DFT-PBE predicts that RuCo5Ni2Al18 [Cm, monoclinic] has a magnetic moment of 0.00 μB/atom.
DFT (LDA) predicts that NbH [I4/mmm, tetragonal] (biaxially strained by +1.5% in the (001) plane) has a density of electronic states g(E) within roughly 0.2 eV on either side of the Fermi level of 0.482 states/eV per atom and a mean magnitude of the group velocity on the Fermi surface of 5.165 10⁵ m/s.
DFT-PBE predicts that Hf3Si3N8 [R3, rhombohedral] (uniaxial ε_[0001] = +2.25%, ε⊥ = 0) (remark: doubtful) has an electron band mass of 0.90 m_0.
DFT-PBE predicts that ordered GaP0.5As0.5 [Cm, monoclinic] has a volume per atom of 22.2 Å3/atom.
DFT-r2SCAN predicts that ordered ScIn0.5Ga0.5O3 [P1, triclinic] (P1 ordering, 57% unlike pairs) has a reciprocal of the direction-averaged inverse hole effective mass of 2.613 m_0.
revTPSS gives Ir3NiGeSi3 [Pm] a density of electronic states g(E) within roughly 0.2 eV on either side of the Fermi level of 0.255 states/eV per atom.
DFT-PBE predicts that Mg2CdPI2Cl [P4/mmm, tetragonal] (uniaxially strained by -2% along [001]) has a theoretical bandgap energy of 0.00 eV.
BLYP predicts that TiW2NbSi4 [Pmm2, orthorhombic] (uniaxially strained by +2% along [010]) (remark: doubtful: it relaxed to a cell whose proportions differ from the given one's by over 8%) has a theoretical bandgap energy of 0.00 eV.
PET-OMat-S (machine-learned potential) gives TaW6Mo [R-3m, rhombohedral] a formation energy per atom of -0.06 eV/atom.
DFT-PBEsol predicts that KInHf2Se6 [Amm2] has a formation energy per atom of -0.86 eV/atom.
DFT-PBEsol predicts that Au4InBi [R3, rhombohedral] (uniaxially strained by -3% along [0001]) (remark: without LO-TO splitting) has an ω_max(Γ) of 192 cm⁻¹.
PBE+D3(BJ) predicts that SbAlPAs [P3m1] has a formation energy per atom of -0.03 eV/atom.
Experimentally, Ni (Fm-3m) has a shear modulus of 75 GPa (fcc), a Young's modulus of 210 GPa (approximate), a C11 of 246.5 GPa (single crystal, 293 K, adiabatic), a C12 of 155 GPa (single crystal, mean of published measurements) and a C44 of 123.5 GPa (fcc, single crystal, 300 K). PET-OMat-S (machine-learned potential) gives Ni [Fm-3m] a Voigt–Reuss–Hill shear modulus of 93.11 GPa, a Young's modulus (Voigt–Reuss–Hill average) of 242.9 GPa, a second-order elastic constant C11 of 283.6 GPa, a second-order elastic constant C12 of 168.2 GPa and a second-order elastic constant C44 of 128.3 GPa.
DFT (LDA) gives Ge2SiN4 [Pm] (-1% uniaxial strain along [010]) (remark: doubtful) a reciprocal of the direction-averaged inverse hole effective mass of 7.046 m_0.
DFT-PBE gives Ca3H2I4 [I4/mmm, tetragonal] (pressure: 3 GPa) a volume per atom of 34.0 Å3/atom.
DFT-r2SCAN gives KCo2In9 [P6/mmm, hexagonal] (+3% biaxial (10-10) strain at constant perpendicular cell length) an average nearest-neighbor distance of 2.826 Å, a shortest K nearest-neighbour distance of 3.868 Å and a longest center-to-vertex distance in the K coordination polyhedron of 4.511 Å.